ScCm₃O₆ in P2₁/c, no. 14 by DFT-HSE06 → calculated band gap E_g 4.64 eV
PbF2 in P-62c by DFT-PBE → ΔE_f -2.33 eV atom⁻¹; vs measured: PbF2 (phase not stated): formation enthalpy = -663 kJ/mol (298 K)
HfNCl in R-3m by r2SCAN+rVV10 → mass per unit volume 7.47 g/cm3, energy relative to competing phases -158 meV per atom, cohesive energy 6.48 eV atom⁻¹
CuAl2PN4 in I-4 by DFT-r2SCAN → average volume per atom 9.9 Å3/atom
chalcopyrite zinc germanium nitride by r2SCANh → calculated band gap E_g 2.87 eV; vs measured: ZnGeN2 (beta-NaFeO2-type orthorhombic, Pna21): band gap = 3.4 eV (powder, UV-vis diffuse reflectance)
Li₄ZrTiO₆ in C2/m, no. 12 by DFT-r2SCAN → mass per unit volume 3.92 g/cm3, energy relative to competing phases 19 meV per atom, cohesive energy 5.71 eV atom⁻¹
MnSO₄ (manganese sulfate) in I-42m, no. 121, start: r²SCAN by DFT (r2SCAN) → energy gap E_g of the r²SCAN calculation used as input to G₀W₀ 4.12 eV
pyrochlore cadmium osmate by DFT-r2SCAN → average volume per atom 12.1 Å3/atom